Simulation summary

HISS gives TeO2 [C2] (+3% biaxial strain in the (100) plane) a theoretical direct gap E<sub>g</sub>,dir of 4.898 eV. In experiments on unstrained TeO2 (alpha-TeO2 (paratellurite), P41212), the smallest direct gap is 3.79 eV (powder, diffuse reflectance spectroscopy).

r²SCAN predicts that monoclinic Ga<sub>6</sub>AsP<sub>2</sub>Sb<sub>3</sub> [C2/m] has a ρ of 6.217 g/cm^3, an average nearest-neighbor distance ⟨d<sub>NN</sub>⟩ of 2.635 angstrom, a lattice parameter a of 6.524 angstrom, a lattice parameter b of 11.22 angstrom, a unit cell dimension c of 7.050 angstrom and a β (conventional cell) of 107.7 degrees.

PET-OMat-S (machine-learned potential) predicts that tetragonal Rb<sub>2</sub>CdO<sub>2</sub> [I4/mmm] (remark: without LO-TO splitting) has a highest phonon wavenumber at q = 0 (without LO–TO splitting) of 603 cm-1.

HSE06 gives CoGe2I6 [C2/m] a maximum local spin moment of 2.662 Bohr magnetons.

PBEsol predicts that tetragonal ScTiAuGa [P4mm] has a directionally averaged resistivity–mean free path product of 11.43 10⁻¹⁶ Ω m², a basal-plane ρλ of 9.772 10⁻¹⁶ Ω m², a ρλ product along [001] of 17.31 10⁻¹⁶ Ω m², a VRH Poisson's ratio of 0.309, an aggregate compressional wave velocity V<sub>P</sub> of 4.590 km/s and a speed of sound (shear waves, polycrystal) of 2.412 km/s.

SevenNet-0 (machine-learned potential) gives rhombohedral Ga<sub>5</sub>AlP<sub>2</sub>As<sub>4</sub> [R3] (uniaxial [1-100] strain of +2.4%) a volume per atom of 22.9 A^3/atom.

N12 gives Ba3Mg3Sb2AsH3 [R3] (remark: doubtful: it includes the strain energy of another functional's geometry) an enthalpy of mixing ΔH<sub>mix</sub> from the P3m1 end members BaMgAsH and BaMgSbH of 2.597 meV atom⁻¹.

B1WC predicts that monoclinic CdMg<sub>3</sub>S<sub>2</sub>Te<sub>2</sub> [Pm] has a volume per atom of 27.7 A^3/atom.

LDA gives tetragonal TaF<sub>4</sub> [I4/mmm] ((001)-plane biaxial strain: -3%, cell clamped out of plane) a density of states within about 0.2 eV of the Fermi energy of 0.503 states/eV per atom, a strain energy per atom of 33.74 meV atom⁻¹ and a mean in-plane normal stress in the tension-positive convention of -15.23 GPa.

r2SCAN+D3(BJ) gives orthorhombic B<sub>2</sub>S<sub>3</sub> [Cmc2<sub>1</sub>] (uniaxial [100] strain of +0.5%) (remark: without LO-TO splitting) a highest phonon wavenumber at q = 0 (without LO–TO splitting) of 723 cm-1.

PBEsol gives akimotoite (MgSiO<sub>3</sub>) (+2.25% shear deformation between [11-20] and [0001]) a lowest Γ-point phonon frequency excluding acoustic modes (imaginary reported as negative) of 276.9 cm-1.

PBEsol gives tetragonal Ba<sub>2</sub>OTe [P4/nmm] (+3% shear deformation between [001] and [100]) (remark: without LO-TO splitting) a highest phonon wavenumber at q = 0 (without LO–TO splitting) of 378 cm-1.

PBEsol gives trigonal Hg<sub>3</sub>Zn<sub>3</sub>S<sub>2</sub>Te<sub>4</sub> [P3m1] a lowest Γ-point phonon frequency excluding acoustic modes (imaginary reported as negative) of 15.34 cm-1.

HSE06 predicts that tetragonal Pt<sub>5</sub>GaP [P4/mmm] has a lowest Γ-point phonon frequency excluding acoustic modes (imaginary reported as negative) of 59.20 cm-1.

vdW-DF2 predicts that SrCu2Ga [C2/m] has a theoretical VBM–CBM gap of 0.00 eV.

PBEsol gives trigonal Sr<sub>3</sub>Ti<sub>2</sub>PbO<sub>9</sub> [P-3m1] a directionally averaged hole effective mass (harmonic mean) of 1.131 mₑ.